We ran r²SCAN-L on NiGeF6 (R-3) and found that its net magnetization is 0.25 μB/atom. We ran PBEsol+SOC on CoAg4Sn (C2/m) and found that its net magnetization is 0.25 μB/atom. We ran LDA on VNiC (P-62m) (on the lattice of TiNiC) and found that its net magnetization is 0.00 μB/atom. We ran GGA-PBEsol on L10 NiFe (+3.6% shear strain between [001] and [100]) and found that its net magnetization is 1.61 μB/atom. As measured, unstrained NiFe (alloy, Fm-3m) has a saturation moment per atom of 1.64 μB (magnetic induction). We ran optB88-vdW+SOC on Zr2Co2Ag (Immm) and found that its net magnetization is 0.11 μB/atom. We ran r²SCAN+rVV10 on LaMnNbO6 (P312) and found that its net magnetization is 0.33 μB/atom. When Co5Al4Ge (P4/mmm) is calculated with GGA-PBEsol, the net magnetization is 0.12 μB/atom. We ran GGA-PBEsol on YCrO3 (R-3c) (on the lattice of LaCrO3) and found that its net magnetization is 0.60 μB/atom.